Computed values

formula  space group  case  functional  remark  result  measured
Bi2F4S  Cmc2_1  -  r2SCAN+rVV10  -  E_form -2.09 eV atom⁻¹  -
ordered Ga0.25Al0.75N  Pmn2_1  -  HSE06  -  calculated E_g^dir 4.96 eV  Ga0.25Al0.75N (alloy, P63mc): band gap = 5.2 eV (film, doped, 295 K, photoluminescence)
Ga3AsO6  R3m  -  r2SCAN+rVV10  -  volumetric mass density 5.32 g/cm^3; energy relative to competing phases 173 meV atom⁻¹; atomization energy per atom 4.69 eV atom⁻¹  -
HfO15Pb5Si4  P1  (001) facet  r2SCAN  perhaps lowered by a distortion  surface energy per unit area 1.00 J/m²  -
O4PSn  C2  -  HSE06  -  calculated E_g^dir 5.22 eV; calculated E_g (with SOC) 4.89 eV  -
rubidium pertechnetate  Pbcn  (101) facet  r2SCAN+rVV10  -  surface energy per unit area 0.23 J/m²  -
AlGeNi4Zn2  Pmmm  -  r2SCAN  -  volume per atom 11.8 Å^3/atom  -
perovskite BiO3Sr  -  -  an optimally tuned hybrid (PBE-based, with a spin-orbit correction)  -  calculated energy difference ΔE_g between the smallest direct and fundamental band gaps using the optimally tuned (OT) hybrid 0.79 eV  -
NiTiF8  Pnma  -  r2SCAN+rVV10  -  compression modulus 45 GPa  -
LaO3Tl  P6_3cm  -  the study of doping limits (r2SCAN, against HSE06's band edges)  -  p-type Fermi-level pinning energy above the valence-band maximum 1.00 eV; n-type doping limit below the CBM -0.52 eV; lower of the n-type and p-type doping limits -0.52 eV  -
KS9  C2  -  PBEsol  -  volumetric mass density 1.79 g/cm^3; energy relative to competing phases 23 meV atom⁻¹  -
hexagonal La2O3  P-3m1  -  r2SCAN+rVV10  -  E_form -3.75 eV atom⁻¹  formation enthalpy = -1800 kJ/mol (298 K)